How well do first-principles methods describe Na2AuSn3 (P63/mmc)?

### Lattice constant a
| source | value | notes |
|---|---|---|
| r2SCAN meta-GGA | 9.681 Å | calculated |
| lab | 9.585 Å | single crystal, single-crystal X-ray diffraction |

### Lattice constant c
| source | value | notes |
|---|---|---|
| r2SCAN meta-GGA | 7.549 Å | calculated |
| lab | 7.516 Å | single crystal, single-crystal X-ray diffraction |